crystal; symmetry; case; functional; remark; calculated band gap [eV]; expt.
V₅Co(010); #65; slab thickness = 6.1 Å; HSE; -; 0.00; -
Tl₂Cu₂HfSe₄(010); #12; slab thickness = 5.8 Å; HSE; -; 1.65; -
WP2; Cmc21; -; HSE; -; 0.00; band gap 0 eV (a metal, no gap)
ScIrCoIn(110); #216; slab thickness = 8.9 Å; GGA-PBEsol; -; 0.00; -
PbGeGa₂F₁₀; #5; -; DFT-LDA; -; 3.67; -
Zr₂TaSe₆; #148; -; DFT-LDA; -; 0.00; -
Fe2Co4CGe2; -; (101) film, about 12 Å thick ({111} on the underlying cubic axes); GGA-PBEsol; doubtful; 0.00; -
CuHfNS(11-20); #166; slab thickness = 3.6 Å; HSE12; -; 2.21; -
InSbS₄; #10; isolated sheet, 2L; GLLB-SC; -; 1.16; -
CdHg₄Se₃Te₂(100); #44; slab thickness = 8.9 Å; HSE; -; 1.28; -
HfW₃C₄; #12; -; HSE; -; 0.00; -
BaCo2Ga5; Immm; (010) surface, 17.2 Å film; HSE; -; 0.00; -
Bi₂Sb₂Te₃(11-20); #166; slab thickness = 4.4 Å; MS-B86bl; -; 0.00; -
cubic CsK₂Sb; -; -; LAK; -; 1.58; band gap 1.0 eV
RbLiCl₂(100); #63; slab thickness = 6.1 Å; HSE; -; 5.60; -
Ti6CrGa5; Immm; (001) surface, 18.0 Å film; HSE; -; 0.00; -
ScNiAl; P-62m; (10-10) surface, 5.9 Å film; HSE; -; 0.00; -
HfZr₂S₆(11-20); #164; slab thickness = 4.7 Å; r²SCAN; doubtful: the cells may differ in a second way, such as a distortion that only some of them made, so their differences needn't come from the stated change; 0.62; -
KRb₂Pb₂Cl₈; #2; -; TM; -; 0.00; -
Hf₄ZrC₅(001); #87; slab thickness = 9.2 Å; HSE; -; 0.00; -
Cs₅HBr₄(100); #139; slab thickness = 10.1 Å; HSE; -; 3.24; -
IrIBr₂; #5; -; rev-vdW-DF2; -; 1.18; -
Ba₂LaO₃; #71; -; rev-vdW-DF2; -; 0.00; -
LiUN₂(001); #141; slab thickness = 8.3 Å; PBEsol+SOC; doubtful; 0.00; -
Ni3AgSn3; Cm; -; HISS; -; 0.00; -
VWMoRu(110); #216; slab thickness = 4.3 Å; GGA-PBEsol; -; 0.00; -
NbRhPtCu; #119; -; GGA-PBEsol; -; 0.00; -
Rb₄BeP₂(11-20); #166; slab thickness = 14.4 Å; GGA-PBEsol; -; 0.51; -
CdAl4SbP3Se; Pm; -; WC; -; 0.53; -
CaZnAsCl; #166; -; LDA (VWN); -; 0.75; -
MgCdSe₂; #8; -; r2SCAN+rVV10; -; 2.02; -
Y₅CuGa₄(110); #123; slab thickness = 9.8 Å; GGA-PBEsol; -; 0.00; -